Calculated properties

At the rVV10 level, NbS<sub>2</sub>Br<sub>2</sub> (C2/m, monoclinic) shows a volume of 24.8 Å³/atom.
According to MACE-MPA-0 (machine-learned potential), Mg5ZnS5Se (R3) has a volume of 23.3 Å³/atom.
At the r²SCAN+SOC level, RuIr3 (P63/mmc) shows a volume of 14.1 Å³/atom.
According to GGA-PBEsol, Mn<sub>2</sub>ZrP<sub>2</sub> (I4/mmm, tetragonal) has a volume of 13.0 Å³/atom.
At the GGA-PBEsol level, HgCd<sub>3</sub>S<sub>2</sub>SeTe (Amm2, orthorhombic) shows a volume of 28.0 Å³/atom.
According to r²SCAN, Al<sub>6</sub>Ag<sub>2</sub>As<sub>3</sub>PTe<sub>4</sub> (Fmm2, orthorhombic) has a volume of 26.2 Å³/atom.
According to r²SCAN, CuCd<sub>2</sub>Mg (Fmmm, orthorhombic) has a volume of 17.9 Å³/atom.
According to r²SCAN, Co<sub>5</sub>SrP<sub>2</sub> (Immm, orthorhombic) has a volume of 13.0 Å³/atom.
At the r²SCAN level, Sc<sub>2</sub>MgB<sub>6</sub> (P6/mmm, hexagonal) shows a volume of 9.9 Å³/atom.
At the r²SCAN level, RuFeNb<sub>6</sub> (Pm-3, cubic) shows a volume of 16.6 Å³/atom.
According to SevenNet-l3i5 (machine-learned potential), Ta4HfV3C6 (P1) has a volume of 11.9 Å³/atom.
According to r²SCAN, NiCoMo<sub>2</sub>Ge<sub>2</sub> (Pmc2<sub>1</sub>, orthorhombic) has a volume of 13.3 Å³/atom.
At the MACE-MPA-0 (machine-learned potential) level, Nb<sub>2</sub>Ta<sub>3</sub>C<sub>5</sub> (Immm, orthorhombic) shows a volume of 11.3 Å³/atom.
At the r²SCAN level, Cd<sub>2</sub>Ge<sub>2</sub>PAs<sub>3</sub> (C2, monoclinic) shows a volume of 24.6 Å³/atom.
According to HSE, CdK<sub>2</sub>SbH (P2<sub>1</sub>/m, monoclinic) has a volume of 29.4 Å³/atom.
According to GGA-PBEsol, Rh<sub>2</sub>Ti<sub>2</sub>Y (I4/mmm, tetragonal) has a volume of 18.5 Å³/atom.
According to r²SCAN, Bi<sub>2</sub>ZnSr<sub>6</sub> (P-62m, hexagonal) has a volume of 38.8 Å³/atom.
At the PET-OMAD-S (machine-learned potential) level, AgBa (Pnma, orthorhombic) shows a volume of 33.9 Å³/atom. When it is measured, the volume is 35.86 Å³/atom (diffraction).
According to r²SCAN, RhZrMg (P4/nmm, tetragonal) has a volume of 18.2 Å³/atom.
At the r²SCAN level, Mg2ZnS2Se (Cmc21) shows a volume of 22.7 Å³/atom.
According to GGA-PBEsol, LaScO2 (C2/m) has a volume of 19.0 Å³/atom.
At the PET-OMat-S (machine-learned potential) level, GaSr<sub>2</sub>GeN (P2<sub>1</sub>/m, monoclinic) shows a volume of 23.9 Å³/atom.
At the r²SCAN level, BeZnSe2 (Pmc21) shows a volume of 19.8 Å³/atom.
According to r²SCAN+rVV10, TaCsAsPO<sub>8</sub> (Cm, monoclinic) has a volume of 16.6 Å³/atom.